DFT (PBEsol) run on YbNi₄Cd (F4̄3m) (remark: without LO-TO splitting) finished: maximum zone-center phonon frequency (no LO-TO splitting) = 314 1/cm
PET-OMAD-S+D3(BJ) (machine-learned potential) run on cinnabar (mercury(II) sulfide) (P3₂21), biaxially strained by +3% in the (0001) plane finished: volume = 22 Å^3/atom; vs measured: unstrained HgS (P3221): volume 23.55 Å³/atom (diffraction)
DFT (PBEsol) run on V₂SbS (R3m) (remark: without LO-TO splitting) finished: maximum zone-center phonon frequency (no LO-TO splitting) = 409 1/cm
DFT (r2SCAN) run on MnCu₂Ga (P4/mmm) (remark: not the ground state) finished: mass per unit volume = 8.039 g/cm³, mean nearest-neighbour distance = 2.638 Å, unit-cell edge length a = 3.731 Å, lattice parameter c = 3.736 Å, mean distance between the copper site and the 8 closest atoms = 2.639 Å
BEEF-vdW run on CaLi2As2 (P-3m1) finished: E_f = -0.6 eV/atom
PBEsol+DMFT run on VFeCoZn (F4̄3m) finished: maximum PM-phase persistent d-shell moment = 0.170 μ_B, largest equal-time local magnetic moment of any d shell = 1.814 μ_B, quasiparticle mass renormalisation = 1.489
MACE-MPA-0+D3(BJ) (machine-learned potential) run on BaSb2O6 (C2/m) finished: E_f = -2.0 eV/atom
DFT (r2SCAN) run on TiSi₂O₆ (P3̄1m) finished: mass per unit volume = 4.287 g/cm³, mean nearest-neighbour distance = 1.797 Å, unit-cell edge length a = 4.579 Å, lattice parameter c = 4.266 Å, mean distance between the silicon site and the 6 closest atoms = 1.774 Å